| crystal | symmetry | system | method | calculated VBM–CBM gap [eV] | lab value |
|---|---|---|---|---|---|
| VF4 | P21/c | alternating spin-up and spin-down (001) planes | TPSSh | 2.7 | - |
| Al2InAg3Se6 | I-4 | under 6 GPa | B3PW91 | 2.3 | - |
| CuS2C2O6F6 | P-1 | uniaxial [010] strain of -0.5% | HSE06+D3(BJ) | 3.8 | - |
| Sn4Pd2CaSrSi2 | C2 | in the SrCaPd2Ga4Si2 lattice | optB88-vdW | 0.0 | - |
| HgP2 | R3m | - | r2SCAN+rVV10 | 0.7 | - |
| C8H6S2 | P21/c | under +2.4% shear between [001] and [010] | CAM-B3LYP | 6.2 | - |
| Ga4In3BAs8 | P3m1 | - | DFT-HSE06 | 0.0 | - |
| PbO2 | Pnma | -1.5% biaxial strain in the (010) plane | AM05 | 0.0 | unstrained PbO2 (β, P42/mnm): optical gap = 1.7 eV |
| HfTa2VO8 | C222 | at 3 GPa | DFT-r2SCAN | 0.0 | - |
| C6F8O4 | P-1 | under 3 GPa | HSE06+D3 | 4.4 | - |
| AlPtCoRh | Pmmm | 120° spin-spiral state | DFT-HSE06 | 0.0 | - |
| N | P42/mnm | - | DD-PBE0 | 14.3 | N2 (Pa-3): optical gap = 8.5 eV (film, 6 K, VUV absorption) |
| Al2Ga3P4Sb | Imm2 | +4.5% biaxial strain parallel to (001) | MN15 | 2.5 | - |
| PdSrBr6 | R-3m | - | r2SCAN0 | 2.0 | - |
| FeZn2Al6 | P-62m | +0.5% biaxial strain in the (0001) plane | PBEsol+DMFT | 0.0 | - |
| Zr3Bi2Sb | Cmcm | -3% uniaxial strain along [010] | SOGGA | 0.0 | - |